Calculated properties

Calculations on Hf3Sn3N8 (P-6) (at 10 GPa) with PBE yield a volume of 15 Å³/atom.
Calculations on Re2N3F3 (C2) (+1.5% uniaxial strain along [001]) with PET-MAD-S 1.6 (machine-learned potential) yield a volume of 13 Å³/atom.
With PBEsol, we obtain for NbWTi2O8 (Pm) (+3.6% biaxial strain in the (100) plane) a volume of 11 Å³/atom.
With GFN1-xTB (tight binding), we obtain for Al5P2As3 (R3m) a volume of 22 Å³/atom.
With r²SCAN, we obtain for Y2ScInN4 (I-4m2) a volume of 13 Å³/atom.
With PBEsol, we obtain for HfTi3O8 (C222) (-3% biaxial strain in the (100) plane) a volume of 12 Å³/atom.
Calculations on NiSi2 (Fm-3m) with PBE yield a volume of 13 Å³/atom. Experiment gives NiSi2 (Fm-3m) a volume of 13.17 Å³/atom (diffraction).
Calculations on ScAlN2 (Cm) (+3% uniaxial strain along [001]) with r²SCAN yield a volume of 12 Å³/atom.
Calculations on Pb2SeTe (P3m1) with PET-OMat-S (machine-learned potential) yield a volume of 41 Å³/atom.
Calculations on Cr3TaCN3 (P3m1) with PBEsol yield a volume of 9 Å³/atom.
Calculations on Hf2NbN3 (P-3m1) with PBEsol yield a volume of 11 Å³/atom.
Calculations on InGaSe2 (P4/mmm) with vdW-DF-cx yield a volume of 23 Å³/atom.
Calculations on MnSnSe3 (R3) (-2% uniaxial strain along [0001]) with MACE-MPA-0 (machine-learned potential) yield a volume of 25 Å³/atom.
Calculations on LaHfNO2 (I2_12_12_1) with SevenNet-l3i5 (machine-learned potential) yield a volume of 14 Å³/atom.
With PBE, we obtain for TiGeO4 (Cmmm) a volume of 10 Å³/atom.
With MACE-MPA-0 (machine-learned potential), we obtain for rutile magnesium fluoride (P4_2/mnm) a volume of 11 Å³/atom. When MgF2 (P42/mnm) is measured, the volume is 10.88 Å³/atom (diffraction).